* GeSi5 [Imm2]: DFT (PBEsol) formation enthalpy 0.01 eV per atom
* HfTiGeSi3 [C2], (100) surface, 8.6 Å film: DFT (PBE) near-Fermi-level density of states (DOS, window half-width ≈ 0.2 eV) 0.459 states/eV per atom
* palladium(II) bromide [R-3m], 2D sheet, 2 monolayers: rev-vdW-DF2 workfunction 5.66 eV
* NiSnAs2 [R3m]: DFT (PBE) formation enthalpy -0.02 eV per atom
* AuCu3-type ScIn3(111) surface [Pm-3m], 7.7-Å-thick slab: DFT-LDA (remark: doubtful) near-Fermi-level density of states (DOS, window half-width ≈ 0.2 eV) 0.691 states/eV per atom
* B1 lead sulfide(110) surface, 10.6-Å-thick slab: PET-OMat-S (machine-learned potential) surface formation energy 0.47 J/m²
* C49 titanium disilicide(001) surface, 5.3-Å-thick slab: r2SCAN meta-GGA near-Fermi-level density of states (DOS, window half-width ≈ 0.2 eV) 0.453 states/eV per atom
* PtPd2Ni3Si3 [Amm2]: MACE-MPA-0 (machine-learned potential) formation enthalpy -0.63 eV per atom
* RuCu2Al6 [P-3m1], Mn-on-Cu substitution, substituted fraction x = 1/8: DFT (PBEsol) energy of substitution 1.04 eV
* CsBrF6 [R-3], (11-20) surface, 11.9 Å film: PBE+D3 E_vac − E_CBM 4.35 eV
* Hf3TiC2N2(110) surface [P4mm], 11.4-Å-thick slab: DFT (PBE) surface formation energy 1.43 J/m²
* HfPt2S6 [P-31m], 2D sheet, 1-layer slab: r2SCAN+D3(BJ) ionization energy 6.46 eV
* Mg6AgIn [P4/mmm], Au-on-Mg substitution (next to 4 In and 8 Mg), substituted fraction x = 1/24: DFT (PBE) near-Fermi-level density of states (DOS, window half-width ≈ 0.4 eV) 0.392 states/eV per atom
* indium(10-10) surface [R-3m], 9.3-Å-thick slab: WC workfunction 3.93 eV; vs measured: In (tetragonal, In type, I4/mmm): work function = 4.08 eV
* Ge3H, 2D sheet, H → Br in the outermost H layer: r2SCAN meta-GGA ionization energy 5.64 eV
* W5Re2 [C2/m]: EAM (force field) (remark: without LO-TO splitting) top zone-centre optical mode 262 1/cm
* MgZn3SSeTe2 [Pm]: PET-OMat-S (machine-learned potential) K0 47 GPa
* Sb4Se3S3 [P2/m], 2D sheet, 1-layer slab: optB88-vdW computed minimum direct energy gap 1.031 eV; vs measured: Sb4Se3S3 (alloy, Pnma): band gap = 1.33 eV (nanostructure, optical absorption)
* α-ThSi2-type lanthanum disilicide: DFT (PBE) near-Fermi-level density of states (DOS, window half-width ≈ 0.4 eV) 0.494 states/eV per atom
* Y2Sc3N5(110) surface [I4/mmm], 9.3-Å-thick slab: PET-OMat-S (machine-learned potential) surface formation energy 0.94 J/m²
* In3AlGa2N6 [P31m]: PET-OMat-S (machine-learned potential) atomic volume 13.7 Å^3/atom
* LiAg2(0001) surface [P-3m1], 20.4-Å-thick slab: DFT (PBE) surface formation energy 0.55 J/m²
* wurtzite GaP [P63mc], (10-10) surface, 6.7 Å film: HSE06@PBE ionization energy 5.78 eV; vs measured: GaP (F-43m): ionisation energy = 6 eV (approximate)
* Si6C5Ge [Pmm2]: r2SCAN meta-GGA atomic volume 11.6 Å^3/atom